DFT results

[r2SCAN+D3(BJ)] Y4Ag3Zn (space group P4/mmm), (110) surface, 10.1 Å film: electronic density of states near the Fermi level (within about 0.2 eV) = 0.867 states/eV per atom
[r²SCAN] HfZrN2 (space group C2/m), (010) surface, 7.9 Å slab: electronic density of states near the Fermi level (within about 0.2 eV) = 0.523 states/eV per atom
[r2SCAN+D3(BJ)] Hf3IrAl3Si2 (space group P-62m), (10-10) surface, 5.7 Å slab: electronic density of states near the Fermi level (within about 0.2 eV) = 0.367 states/eV per atom
[r²SCAN] Zr4MoW3Si4 (space group C2/m): average volume per atom = 17.3 Å^3/atom
[HSE] magnesium oxide (space group P3m1), substitutional H impurity at the O site (site 4 of 6), 1/24 substitution (remark: doubtful: the k-mesh, or the interpolation on it, may be too coarse): theoretical width of the largest electronic gap close to E_F = 5.135 eV; vs measured: undoped MgO (phase not stated): band gap = 7.8 eV (bulk value, approximate)
[r²SCAN] Ga4PSb3 (space group R3m), substitutional Sn impurity at the Ga site (site 1 of 4), 1/16 substitution: electronic density of states near the Fermi level (within about 0.4 eV) = 0.142 states/eV per atom
[WC] SrMg2In6 (space group Immm), (100) surface, 4.4 Å slab: workfunction = 3.18 eV
[r²SCAN] In2BP3 (space group I-4m2), (100) surface, 3.7 Å slab: valence band maximum below the vacuum level = 4.76 eV
[HSE06+D3(BJ)] silver tricyanomethanide (space group Ima2), substitutional B impurity at the N site (site 2 of 2), x_B = 5.56%: theoretical width of the largest electronic gap close to E_F = 2.464 eV, theoretical energy gap between occupied and unoccupied states = 2.033 eV
[GGA-PBEsol] CdZn4S3Se2 (space group I-4m2), (100) surface, 7.8 Å slab: surface energy per unit area = 0.42 J/m²
[DFT-LDA] ZrNi6Si4 (space group P-6m2), substitutional Ge impurity at the Si site (6-fold site), x_Ge = 25% (remark: doubtful: the average over energy may be far from the value at the Fermi level itself, and can even change the other way): electronic density of states near the Fermi level (within about 0.4 eV) = 0.510 states/eV per atom
[GGA-PBEsol] Y3Sc2InN6 (space group C2/m), La substituting for Y (site 1 of 2), 1 in 9 (remark: doubtful: the cells may differ in a second way, such as a distortion that only some of them made, so their differences needn't come from the stated change): substitution energy E_sub = 1.71 eV
[PET-OMat-S (machine-learned potential)] Na2PbCdCl6 (space group R3), neutral Pb-on-Na antisite (site 2 of 2), 30-atom cell, from the pure elements: formation energy = 2.65 eV
[MS1] Hf4SeS (space group P-6m2): electronic density of states near the Fermi level (within about 0.4 eV) = 0.437 states/eV per atom
[HSE] Sc6FeSe2 (space group P-62m) (remark: doubtful: it includes the strain energy of another functional's geometry): formation enthalpy = -0.65 eV per atom
[r2SCAN+D3(BJ)] Hf3Ti2Se9Te (space group P3m1), neutral Te-on-Ti antisite (next to 6 Se), 45-atom cell: average outward displacement of the defect's nearest neighbors = 0.148 angstrom, maximum host-atom displacement Δr_max = 0.153 angstrom
[HSE06+D3] HfS2 (space group R-3m): theoretical band gap = 1.86 eV; vs measured: HfS2 (CdI2-type layered hexagonal, P-3m1): band gap = 2.01 eV (single crystal, 300 K, optical absorption)
[HSE] SrPbZr3O8 (space group Cm): isotropic shear modulus μ (Hill approximation) = 43.05 GPa, polycrystalline Young's modulus (Hill) = 112.9 GPa, Sr2Zr3O8–Pb2Zr3O8 mixing energy (C2/m endmembers as reference) = 1.725 meV/atom, Poisson's ratio from the Hill-averaged bulk and shear moduli = 0.312, longitudinal wave velocity of the polycrystalline aggregate = 5.254 km s⁻¹, v_t (polycrystal) = 2.748 km s⁻¹
[GGA-PBEsol] TiMo2RuN4 (space group P-3m1), substitutional O impurity at the N site (next to 3 Mo and 3 Ti), 1/16 substitution (remark: doubtful: the cells may differ in a second way, such as a distortion that only some of them made, so their differences needn't come from the stated change): electronic density of states near the Fermi level (within about 0.4 eV) = 0.604 states/eV per atom
[PET-MAD-S 1.6 (machine-learned potential)] In3Ga2As3Sb2 (space group Imm2), (100) surface, 8.6 Å slab: surface energy per unit area = 0.49 J/m²
[HSE] La5YSb6 (space group C2/m), (010) surface, 6.8 Å slab (remark: doubtful: it includes the strain energy of another functional's geometry): surface energy per unit area = 1.07 J/m²
[HSE] CuFeSb (space group P4/nmm), (100) surface, 7.7 Å slab: workfunction = 4.42 eV
[HSE] HgZnO2 (space group R-3m), (11-20) surface, 9.6 Å slab: E_vac − E_CBM = 3.75 eV
[vdW-DF3-opt2] Zr2TaRh (space group P4/mmm): electronic density of states near the Fermi level (within about 0.2 eV) = 0.889 states/eV per atom, Fermi-surface average of v_F = 3.615 10⁵ m/s
[AM05] Sr2Zn4AlGe3 (space group P-4m2), neutral Al-on-Zn antisite (site 1 of 3), periodic cell with 30 atoms: electronic density of states near the Fermi level (within about 0.4 eV) = 0.227 states/eV per atom
[SCAN] lithium zirconate (space group Cmmm): theoretical minimum direct band gap = 4.683 eV; vs measured: Li2ZrO3 (C2/c): smallest direct gap = 5.5 eV (powder, UV-vis diffuse reflectance)
[PET-OMat-S (machine-learned potential)] NiAs-type SnCu (space group P63/mmc), Ti substituting for Sn, 1 in 16: substitution energy E_sub = 0.64 eV
[r²SCAN] CsCl-type ruthenium monosilicide: unit-cell edge length a = 2.913 angstrom; vs measured: a = 2.909 Å (CsCl type)
[HSE] MnAlSi (space group P4/nmm), (100) surface, 9.5 Å slab: net magnetic moment μ = 0.97 Bohr magnetons per atom
[DFT-LDA] Sn2Pt2S7Te (space group Cm), neutral S vacancy defect (site 3 of 5), 24 atoms per supercell, pure elements as reference (remark: doubtful: it includes the strain energy of another functional's geometry): formation energy = 1.85 eV
[r²SCAN] V2CS (space group R-3m), substitutional I impurity at the S site, 1/7 substitution: electronic density of states near the Fermi level (within about 0.4 eV) = 0.636 states/eV per atom
[HSE] In2PAs (space group Pmc2_1): theoretical width of the largest electronic gap close to E_F = 0.893 eV, theoretical energy gap between occupied and unoccupied states = 0.893 eV